Ba2CrO6Os (space group P-6m2) by r²SCAN+U → magnetic moment 0.00 μB per atom
As2Te3Y4 (space group P-3m1) by r²SCAN+rVV10 → magnetic moment 0.00 μB per atom
Ag2Ca9Cu7 (space group Pmmm) by DFT (r2SCAN) → formation energy -0.09 eV per atom
Br4Ni (space group P-3m1) by hybrid DFT (HSE06) → theoretical least direct gap 1.64 eV
Ba8Ge3Pb (space group Pm) by hybrid DFT (HSE06) → theoretical band gap 0.31 eV
TlOBr (space group R-3m) by r²SCAN+rVV10 → formation energy -0.71 eV per atom
CuTeCl (space group P4122) by r²SCAN+rVV10 → shear modulus 13 GPa, Young's modulus 35 GPa
BiO2Tl (space group C2/c) by DFT (r2SCAN) → magnetic moment 0.00 μB per atom
ClI2Li3 (space group I-4m2) by hybrid DFT (HSE06) → theoretical band gap 5.48 eV
Na3NiO3 (space group P-3m1) by DFT (r2SCAN) → largest atomic moment 1.66 μB, magnetisation 0.00 T, lead of parallel spins over the best other order -308 meV per magnetic atom
Ba2O6ReTc (space group Fm-3m), transition: Curie by PBE linear response → Curie-Weiss temperature by linear response -735 K, magnon bandwidth by linear response 367 meV
Br6In2Zr (space group Fm-3m) by HSEsol → theoretical least direct gap 3.54 eV, density 4.72 g/cm³, energy above competing phases 28 meV/atom
Cs2S9Sr9 (space group I4/mmm) by DFT (r2SCAN) → density 3.36 g/cm³, cohesive energy 4.36 eV/atom
NaNpGeO6 (space group P312) by DFT (r2SCAN) → density 5.97 g/cm³, energy above competing phases 213 meV/atom, cohesive energy 5.06 eV/atom
CaMo2O4 (space group Fd-3m) by r²SCAN+U → largest atomic moment 1.77 μB, magnetisation 0.00 T, lead of parallel spins over the best other order -81.3 meV per magnetic atom
Ni3SnSiP (space group Cmc21) by DFT (r2SCAN) → density 7.16 g/cm³, energy above competing phases 33 meV/atom, cohesive energy 4.61 eV/atom, states at Fermi level 0.28 per eV per atom
Sr2AlNbN4 (space group P4mm) by DFT (r2SCAN) → magnetic moment 0.00 μB per atom
Co3Sc (space group Pm-3m) by DFT-PBE → largest atomic moment 1.34 μB, magnetisation 0.81 T, size of the spin polarisation at Fermi level 82 %, lead of parallel spins over the best other order 68 meV per magnetic atom
As4BaRu4Sr (space group P4/mmm) by DFT (r2SCAN) → density 7.46 g/cm³, energy above competing phases 1 meV/atom, cohesive energy 4.84 eV/atom, states at Fermi level 0.33 per eV per atom
Li4CoFe3O8 (space group C2/m) by r²SCAN+U → volume 9.1 Å³ per atom
Ba2P7Te (space group C2/m) by hybrid DFT (HSE06) → theoretical band gap 1.82 eV
Ba2FeMoO6 (space group P-6m2) by DFT (r2SCAN) → largest atomic moment 3.64 μB, magnetisation 0.33 T, size of the spin polarisation at Fermi level 100 %, lead of parallel spins over the best other order 30 meV per magnetic atom; vs measured: Ba2FeMoO6 (Fm-3m): ordered moment = 4.1 μB (for Fe, 10 K, neutron powder diffraction), saturation moment per atom = 0.37 μB (polycrystal, 8 K, SQUID magnetometry)
B2Mo (space group P6_3/mmc), spin polarisation off by DFT (r2SCAN) → volume 9.5 Å³ per atom; vs measured: B2Mo (P6/mmm): volume = 8.27 Å³/atom (diffraction)
C4Nb4Th (space group I4/m) by DFT (r2SCAN) → magnetic moment 0.00 μB per atom